Calculated properties

crystal, space group, system, experimental value, functional, remark, result
CaO4Cl2, Ccce, "sheet, 1 layer", -, HSE06+D3, -, calculated energy gap 4.9 eV
(10-10) Y6GaAs2 surface, "P-62m, no. 189", 20.3 Å thick layer, -, r2SCAN meta-GGA, -, DOS near EF (about ±0.2 eV) 1.093 states/eV per atom
YNi4Ga6, "P-6m2, no. 187", "neutral Ni antisite on the Ga site (Ni_Ga) (12-fold site), 33-atom supercell", -, r2SCAN+rVV10, -, DOS near EF (about ±0.4 eV) 0.413 states/eV per atom
TaNb2Si2, "P4/mbm, no. 127", "neutral Si vacancy (V_Si), 30-atom supercell", -, r2SCAN meta-GGA, -, DOS near EF (about ±0.4 eV) 0.441 states/eV per atom
(110) Sc5Ir4Pd surface, "P4/mmm, no. 123", 8.9 Å thick layer, -, DFT (PBEsol), doubtful, DOS near EF (about ±0.2 eV) 0.606 states/eV per atom
Cu4Zn4Al, "I4/mmm, no. 139", -, -, PBEsol+D3(BJ), -, DOS near EF (about ±0.2 eV) 0.224 states/eV per atom
Fe2Pd6Ag, -, "thin (001)-oriented layer, roughly 8 angstroms thick, using the ordered phase's crystallographic axes", -, DFT (PBEsol), -, magnetization M 1.0 Bohr magnetons per atom
Pd3AgSe6, "R3, no. 146", "Br at the Se position (Br_Se) (site 1 of 2), substituted fraction x = 1/24", -, N12, doubtful: it includes the strain energy of another functional's geometry, substitutional energy -0.1 eV
aluminium tetraoxycarbide (Al4CO4), "Cmc2_1, no. 36", "Nb at the Al position (Nb_Al) (site 3 of 3), Nb doping level: 12.5%", -, rev-vdW-DF2, -, total spin magnetic moment of the cell 2 μB
CaAgSb, Pnma, -, "a = 7.71, b = 4.598, c = 8.38 Å (powder XRD, on the paper's own axes)", r2SCAN meta-GGA, -, lattice parameter a 7.709 Å; b-axis lattice constant 4.589 Å; c 8.469 Å; D_calc 5.979 g/cm^3; avg. NN distance rNN 2.971 Å; average distance between Sb and its 9 nearest neighbours 3.083 Å
δ′-dititanium nitride, "I4_1/amd, no. 141", "Ta at the Ti position (Ta_Ti), substituted fraction x = 1/20", -, r2SCAN+SOC, doubtful: it includes the strain energy of another functional's geometry, substitutional energy 0.8 eV
Cd4SSe3, Pm, "neutral Se-on-S antisite (site 1 of 2), 32-atom cell", -, HSE06 hybrid DFT, -, mean outward NN displacement Δr around the defect 0.078 Å; largest host-atom relaxation distance 0.098 Å
NaBe2Zn2P3, "C2/m, no. 12", -, -, DFT (PBEsol), -, ΔH_mix relative to NaBe4P3 (R-3m) and NaZn4P3 (R-3m) 67.87 meV per atom
CrRuIrGa, "F-43m, no. 216", -, -, PBEsol+SOC, not the ground state, calculated energy gap 0.0 eV
MoIr3O8, R-3, "F substituting for O (next to 3 Ir), 1 in 16", -, DFT (PBEsol), -, DOS near EF (about ±0.4 eV) 0.397 states/eV per atom
MgCd2SSe2, Immm, "(001) surface, 11.7 Å film", -, DFT (PBEsol), -, IP 5.4 eV
2H-zinc monoselenide, -, "Sc at the Zn position (Sc_Zn), substituted fraction x = 1/24", -, DFT (PBEsol), doubtful, substitutional energy -0.5 eV
RbCdBiBrCl5, "P1, no. 1", -, -, r2SCAN meta-GGA, -, V/N 34 Å3/atom
strontium boride (SrB6), "Pm-3m, no. 221", "(110) face, 14.8 Å thick layer", -, PBEsol+D3(BJ), doubtful: it includes the strain energy of another functional's geometry, surface energy γ 3.4 J/m^2
Ca3Mg2Cu2As4, "P-3m1, no. 164", "Bi at the Ca position (Bi_Ca) (9-fold site), substituted fraction x = 1/9", -, r2SCAN meta-GGA, -, substitutional energy 4.2 eV
CaPbHf2O6, "Imm2, no. 44", "neutral O vacancy (V_O) (site 1 of 3), relative to the pure elements, supercell of 40 atoms", -, r2SCAN meta-GGA, -, defect formation enthalpy ΔHf 6.4 eV
barium disulfide (BaS2), "C2/c, no. 15", -, volume 29.04 Å³/atom (diffraction), DFT (PBEsol), -, V/N 28 Å3/atom
(010) LaCo2Ga5 surface, "Immm, no. 71", 10.2 Å thick layer, -, HSE03, -, calculated energy gap 0.0 eV
MgRu2Sn2, P4/mbm, "(100) surface, 11.2 Å film", -, MACE-MPA-0 (machine-learned potential), -, surface energy γ 1.4 J/m^2
niobyl arsenate (NbAsO5), "P4/n, no. 85", "Sn at the Nb position (Sn_Nb), substituted fraction x = 1/4", -, DFT (PBEsol), -, calculated largest spacing between adjacent energy levels near the Fermi level 3.118 eV; calculated ε(lowest unoccupied) − ε(highest occupied) 0.000 eV
2H-YCuO2, P63/mmc, "Br substituting for O, 1 in 16", -, DSH, -, calculated ε(lowest unoccupied) − ε(highest occupied) 2.148 eV; total spin magnetic moment of the cell 1 μB; largest local magnetic moment (spin contribution) 0.392 μB
(11-20) LaYPS surface, "R3m, no. 160", 6.1 Å thick layer, -, HSEsol+SOC, -, calculated energy gap 0.0 eV
(100) K2PdS2 surface, "Immm, no. 71", 9.0 Å thick layer, -, PBEsol+DMFT, -, largest long-lived d-shell local moment in the paramagnetic state 0.097 μB; maximum instantaneous local moment of a d shell 0.760 μB; quasiparticle mass enhancement 1.072
NbMo2Se4Te2, -, "neutral Te vacancy in a sheet, 27-atom cell", -, r2SCAN meta-GGA, -, workfunction 5.3 eV
TiTa2V3C3, "P3m1, no. 156", -, -, DFT (PBEsol), -, heat of formation -0.6 eV/atom
dirubidium oxide (Rb2O), -, "thin (10-10)-oriented layer, t ≈ 14 Å, outermost Rb atoms replaced with Cs", -, DFT-LDA, -, IP 2.0 eV
LaPd4P2, P42/mnm, -, -, optB88-vdW, -, DOS near EF (about ±0.4 eV) 0.617 states/eV per atom